Calculated properties

r²SCAN+rVV10 predicts that a (010)-oriented surface of orthorhombic ZnSiN₂ has a surface formation energy of 2.48 J m-2.
r²SCAN gives LuInF₆ (space group Pmn2₁, orthorhombic) a B_0 of 90 GPa.
the study of doping limits (r²SCAN, against HSE06's band edges) predicts that Mg₃Ta₄O₁₂F₂ (space group C2/c, monoclinic) has a p-type Fermi-level pinning energy above the valence-band maximum of 2.07 eV and an n-type doping limit (E_CBM − E_F) of 0.32 eV.
Experimentally, SrGa2O4 (P21/c) has a volume of 14.42 Å³/atom (diffraction). r²SCAN gives SrGa₂O₄ (space group Pnma, orthorhombic) a V/N of 11.0 Å3/atom.
HSE06 predicts that CsGaRhRuO₆ (space group C222₁, orthorhombic) has a calculated smallest direct gap of 1.82 eV.
r²SCAN gives a (0001)-oriented surface of Ti₃Ga₂N₂ (space group P-3m1, trigonal) a surface formation energy of 0.74 J m-2.
r²SCAN predicts that MgPd₈Sb₂ (space group Immm, orthorhombic) has a ΔH_f of -0.47 eV per atom.
r²SCAN gives a (10-11)-oriented surface of hexagonal Li₂O₂ (space group P6₃/mmc, hexagonal) a surface formation energy of 0.89 J m-2.
r²SCAN predicts that a (001)-oriented surface of SnIrTe (space group P2₁/c, monoclinic) has a r²SCAN adsorption energy E_ads of molecularly adsorbed CH₄ of -0.08 eV.
r²SCAN+rVV10 gives CrC₇O₅NHF₂ (space group P-1, triclinic) a net magnetization of 0.00 μ_B/atom.
r²SCAN predicts that a (100)-oriented surface of ordered Sr₀.₅Ca₀.₅SO₄ (space group P-1, triclinic) has a surface formation energy of 0.39 J m-2.
When NaBiS2 (alloy, Fm-3m) is measured, the band gap is 1.4 eV (nanostructure, optical absorption). HSE06 with spin-orbit coupling predicts that NaBiS2 (space group C2/m) has a calculated band gap E_g of 0.64 eV.
r²SCAN predicts that a neutral S vacancy in KBa3SiS3 (space group I-43m) has a net magnetic moment of the vacancy supercell relative to the pristine supercell of 0.11 μB.
r²SCAN+rVV10 predicts that Li₂HgSiSe₄ (space group P2₁, monoclinic) has a ΔH_f of -0.82 eV per atom.
r²SCAN gives ordered Ba₀.₅Ca₀.₅ThO₃ (space group P-3m1, trigonal) a V/N of 16.6 Å3/atom.
HSE06 gives AcWN₃ (space group P4₁, tetragonal) (elements: metals) a ΔE for the lowest-energy site swap of two unlike atoms of 7.63 eV.
r²SCAN+rVV10 gives ordered AlSb₀.₅As₀.₅ (space group Pmm2, orthorhombic) a net magnetization of 0.00 μ_B/atom.
r²SCAN+rVV10 gives B₂ONH (space group C2/m, monoclinic) a D_calc of 1.77 g/cm³, an energy above the convex hull of competing phases of 90 meV/atom and a crystal binding energy relative to isolated atoms of 5.88 eV per atom.
r²SCAN gives a (10-2)-oriented surface of Mn₃(PO₄)₂ (space group P2₁/c, monoclinic) a surface formation energy of 0.56 J m-2.
r²SCAN+U predicts that Li₄CoFe₃O₈ (space group Pmma, orthorhombic) has a maximum local magnetic moment of 4.00 μB, a net magnetization of 1.53 T and a magnetic energy difference ΔE = E_other − E_FM (lowest-energy other order) of 1 meV per magnetic atom.
DD-r²SCANH predicts that BeSiP₂ (space group I-42d, tetragonal) has a DD-r2SCANH minimum direct gap minus fundamental gap of 0.00 eV.
r²SCAN gives Ac2Pd6Si (space group P4mm) a ΔH_f of -0.83 eV per atom.
r²SCAN+rVV10 predicts that Mg₆TiSe₈ (space group Fm-3m, cubic) has a B_0 of 60 GPa.
r²SCAN+U gives IrVO₄ (space group Cmcm, orthorhombic) a ΔH_f of -1.69 eV per atom.